r²SCAN+D3(BJ) gives VPtS3Se (P3m1, trigonal) (remark: without LO-TO splitting) a highest Γ-point phonon frequency of 353 cm-1.
DFT-r2SCAN gives GdTaO4 (P2/c, monoclinic) (remark: without LO-TO splitting) a highest Γ-point phonon frequency of 808 cm-1.
GFN1-xTB (tight binding) gives ordered BeSe0.25Te0.75 (P-4m2, tetragonal) (remark: without LO-TO splitting) a highest Γ-point phonon frequency of 665 cm-1.
DFT (LDA) predicts that Tl2SnTe (I-42d, tetragonal) (remark: without LO-TO splitting) has a highest Γ-point phonon frequency of 165 cm-1.
EAM (force field) gives Zr5Ni3 (P4/mmm, tetragonal) (remark: without LO-TO splitting) a highest Γ-point phonon frequency of 223 cm-1.
MACE-MPA-0 (machine-learned potential) predicts that La3SnN (Imm2) (remark: without LO-TO splitting) has a highest Γ-point phonon frequency of 363 cm-1.
DFT-HSE06 gives BaPdBiO6 (P312, trigonal) (remark: doubtful: the run may have ended in a false, metastable or unconverged electronic or spin state; without LO-TO splitting) a highest Γ-point phonon frequency of 646 cm-1.
SevenNet-0 (machine-learned potential) gives ZnTiPt6 (P4/mmm) (remark: without LO-TO splitting) a highest Γ-point phonon frequency of 170 cm-1.
SevenNet-l3i5+D3(BJ) (machine-learned potential) predicts that B2PSb (R3m) (+2% uniaxial strain along [11-20]) (remark: without LO-TO splitting) has a highest Γ-point phonon frequency of 716 cm-1.
HSE03 predicts that L12 ZrRh3 ((111)-plane biaxial strain: +3.6%) (remark: without LO-TO splitting) has a highest Γ-point phonon frequency of 213 cm-1.
PET-OMat-S (machine-learned potential) gives KRhF6 (R-3, rhombohedral) (under 20 GPa pressure) (remark: without LO-TO splitting) a highest Γ-point phonon frequency of 670 cm-1.
PET-OMAD-S (machine-learned potential) predicts that Mg2AuAg (I-4m2, tetragonal) (remark: without LO-TO splitting) has a highest Γ-point phonon frequency of 292 cm-1.
DFT-r2SCAN predicts that ordered Mg0.2Zn0.8Se (I-4m2, tetragonal) ((001) biaxial strain, ε_∥ = -4.5%, ε_⊥ = 0) (remark: without LO-TO splitting) has a highest Γ-point phonon frequency of 385 cm-1.
DFT-PBEsol predicts that La3CoSn (Pm-3m, cubic) ((111)-plane biaxial strain: +1.6%) (remark: without LO-TO splitting) has a highest Γ-point phonon frequency of 129 cm-1.
DFT-r2SCAN gives zinc-blende InSb (F-43m) (+2% biaxial strain in the (001) plane) (remark: without LO-TO splitting) a highest Γ-point phonon frequency of 170 cm-1. Measurements on unstrained InSb (zinc blende, F-43m) find a highest zone-centre phonon of 180 cm⁻¹ (Raman spectroscopy).
DFT-PBEsol predicts that BaSrS2O8 (R-3) (at 10 GPa) (remark: without LO-TO splitting) has a highest Γ-point phonon frequency of 1165 cm-1.
EAM (force field) gives TaPt (Pmma) (-2% uniaxial strain along [001]) (remark: doubtful: it relaxed to a cell whose proportions differ from the given one's by over 8%; without LO-TO splitting) a highest Γ-point phonon frequency of 157 cm-1.
DFT-r2SCAN predicts that NiIn2 (P4/mmm, tetragonal) (remark: without LO-TO splitting) has a highest Γ-point phonon frequency of 212 cm-1.
DFT-r2SCAN predicts that CsTl2InBr4 (P2/m, monoclinic) (remark: without LO-TO splitting) has a highest Γ-point phonon frequency of 100 cm-1.
DFT-HSE06 predicts that Sr5OSe4 (I4/mmm, tetragonal) (under 1 GPa pressure) (remark: without LO-TO splitting) has a highest Γ-point phonon frequency of 339 cm-1.
DFT-r2SCAN predicts that TiMo4 (R-3m) (remark: without LO-TO splitting) has a highest Γ-point phonon frequency of 283 cm-1.
DFT-PBEsol predicts that Hf2ZrIr6Pt3 (C2/m, monoclinic) ((001)-plane biaxial strain: -0.75%) (remark: without LO-TO splitting) has a highest Γ-point phonon frequency of 223 cm-1.
DFT-HSE06 predicts that Ba2IrO4 (I4/mmm, tetragonal) (sheared by +2.4% between the [100] and [001] axes) (remark: without LO-TO splitting) has a highest Γ-point phonon frequency of 585 cm-1.
SevenNet-0 (machine-learned potential) predicts that CoIr3Sb4Se4 (R3, rhombohedral) (same cell size and shape as CoIr3Sb4Te4) (remark: without LO-TO splitting) has a highest Γ-point phonon frequency of 158 cm-1.